DFT results

Formula, Symmetry, Case, observed, Functional, Remark, Result
antiperovskite Ba3SnO, -, -, a = 5.448 Å (diffraction), r2SCAN, -, lattice constant a 5.468 Å
trigonal Ba2Al3GaO8, No. 143, -, -, SOGGA11, -, heat of formation -2.52 eV atom⁻¹
tetragonal Ti2MoMn3, No. 123, -, -, WC, -, magnetic moment per atom 0.01 Bohr magnetons per atom
Pb3SnSe3Te, P4mm, "(110) surface, 9.4 Å film", -, HSE06, -, calculated minimum direct energy gap 0.586 eV
trigonal UCu2As2, No. 164, -, -, PBEsol, -, magnetic moment per atom 0.40 Bohr magnetons per atom
cubic Sc6In2O (111), No. 225, film 20.5 angstroms in thickness, -, SG4, doubtful: it includes the strain energy of another functional's geometry, surface energy γ 1.42 J m⁻²
tetragonal HfGa2Al3, No. 115, -, -, r2SCAN, -, mean density of states in a window of roughly ±0.4 eV centred on EF 0.348 states/eV per atom
orthorhombic Sc3GaN4, No. 65, "substitutional Si on the N site (Si_N) (next to 2 Ga and 4 Sc), 12.5% Si doping", -, PBEsol, -, calculated gap between the highest occupied and lowest unoccupied levels 0.000 eV